| compound | space group | case | method | remark | result | experiment |
|---|---|---|---|---|---|---|
| niobium arsenide (NbAs) | I4_1md | lattice parameters set to NbP values | SevenNet-l3i5 (machine-learned potential) | - | bulk modulus B 284 GPa | NbAs (tetragonal, I41md): bulk modulus = 179.6 GPa (powder, 300 K, high-pressure XRD) |
| Ti2Mn2Co2GaAl | P-4m2 | - | PET-OMat-S (machine-learned potential) | - | bulk modulus B 170 GPa | - |
| Hg3ZnS2Se2 | Cmm2 | - | r2SCAN+rVV10 | doubtful: the gap is so narrow that the bands may be crossed or inverted | calculated direct gap E_g,dir 0.084 eV | - |
| monoclinic cadmium metasilicate | - | -1% axial strain in the [010] direction | HSE06 | - | calculated direct gap E_g,dir 4.459 eV | unstrained CdSiO3 (P21/c): band gap = 5.1 eV (powder, 10 K, synchrotron UV-VUV luminescence excitation edge) |
| Rb2Li2ZrTe4 | C222 | - | PBEsol | - | harmonic mean of the directional hole effective masses 0.619 mₑ; Hill shear modulus 8.12 GPa; Young's modulus E in the Hill approximation 20.50 GPa; Voigt-Reuss-Hill Poisson ratio ν_VRH 0.262; longitudinal acoustic velocity (polycrystalline average) 2.450 km s⁻¹ | - |
| MgPb3S3Se | R3m | ε_biax = +4.5% in the (0001) plane, all other strains zero | PBEsol | - | median optical transition energy E_med 3.040 eV; energy difference ΔE with respect to the unstrained lattice 37.16 meV atom⁻¹; ⟨σ_∥⟩ (tension positive) 5.035 GPa | - |
| monoclinic Ba2BiSbO6 | - | - | SevenNet-l3i5 (machine-learned potential) | - | formation energy -2.04 eV per atom | - |
| Y2Pt2In | P4/mbm | - | HSE06 | - | formation energy -1.24 eV per atom | - |
| In5Br4I | C2/m | - | OFR2 | doubtful | effective mass of electrons 0.29 mₑ | - |
| Ti15Al6Bi2As | Fmmm | lattice parameters set to Ti15In6Bi2As values | r2SCAN | - | DOS within ~0.4 eV of E_F 0.883 states/eV per atom | - |
| RbAu2PSe4 | I222 | - | HSE06 | doubtful | effective mass of electrons 0.67 mₑ | - |
| WRu4Al3 | I4/mmm | - | PET-OMat-S (machine-learned potential) | - | Hill shear modulus 117.5 GPa; Young's modulus E in the Hill approximation 301.0 GPa; single-crystal elastic constant C11 387.6 GPa; single-crystal elastic constant C12 155.0 GPa; single-crystal elastic constant C13 144.1 GPa; single-crystal elastic constant C33 391.1 GPa | - |